Within GGA-PBEsol, cubic HfFeSe (F-43m, no. 216) is found to have an atomic volume of 16 Å³ per atom.
monoclinic Pb₂SnS₂Se (C2, no. 5) was studied in GGA-PBE, where its atomic volume equals 28 Å³ per atom.
Within LDA, FeOCl-type titanium nitride iodide is found to have an atomic volume of 20 Å³ per atom. In the lab, it shows a volume of 20.68 Å³/atom (diffraction).
monoclinic Mn₃FePt₅Ni₇ (P2, no. 3) was studied in GGA-PBEsol, where its atomic volume equals 12 Å³ per atom.